compound	space group	case	lab value	theory	remark	result
In2AlGaSSe3	P3m1	+1.6% uniaxial strain along [1-100], other dimensions held	-	DFT-LDA	-	hole effective mass (harmonic mean over directions) 0.171 mₑ
Zn2SiO4	I-42d	+3.6% uniaxial strain along [001]	unstrained Zn2SiO4 (willemite, R-3): band gap 5.4 eV	HSE06@PBE	-	calculated smallest valence-to-conduction band gap at the same k-point 4.702 eV
HfVAsP	#44	-	-	optB88-vdW	-	total magnetic moment per atom 0.17 Bohr magnetons per atom
PbGeSi14	#111	-	-	hybrid DFT (HSE06)	-	calculated smallest valence-to-conduction band gap at the same k-point 0.539 eV
YScN2	#12	+1.6% uniaxial strain along [100]	-	PW91	-	E_strain 3.373 meV/atom; longitudinal stress in uniaxial tension (+) or compression (−) 5.108 GPa
Na2S (sodium monosulfide)	#62	-	Na2S (Fm-3m): volume 23.39 Å³/atom (diffraction)	DFT (PBE)	-	V/N 21.7 Å3/atom
delta-WN	P-6m2	-	volume 10.23 Å³/atom (diffraction)	DFT (PBEsol)	-	V/N 10.1 Å3/atom
GeSi3C4	#156	+1.5% uniaxial strain along [0001]	-	DFT (PBEsol)	-	mean strain normal to the load axis -0.141 %
spinel MnCr2S4	Fd-3m	-	ordered moment 4.7 μB (for Mn, at 4.2 K, by neutron diffraction)	DFT-LDA	not the ground state	maximum site-projected spin moment 4.001 μ_B
CsNiF4	P4/n	-	-	PBE+U	-	total magnetic moment per atom 0.17 Bohr magnetons per atom
LiICl2	#166	-	-	PBEsol+D3(BJ)	-	hole effective mass (harmonic mean over directions) 1.178 mₑ; second-order elastic constant C11 -29.72 GPa; second-order elastic constant C12 49.93 GPa; second-order elastic constant C13 10.09 GPa; second-order elastic constant C33 126.2 GPa
CSiO4	#65	-	-	DFT (PBE)	doubtful	cell parameter a 6.238 angstrom
MnFe2CoNi8	#25	-	-	PET-OMat-S (machine-learned potential)	-	V/N 11.1 Å3/atom
Ag3Zn3CdSn	#25	+0.8% biaxial strain in the (100) plane	-	DFT (PBEsol)	doubtful	E_strain 0.629 meV/atom
8H-zinc monosulfide	#186	-3% biaxial strain in the (0001) plane, other dimensions held	unstrained ZnS (8H, P63mc): band gap 3.83 eV	DFT (PBEsol)	-	calculated smallest valence-to-conduction band gap at the same k-point 2.081 eV
HfSiO4	R-3m	-	-	DFT-LDA	-	electron effective mass m* 0.65 mₑ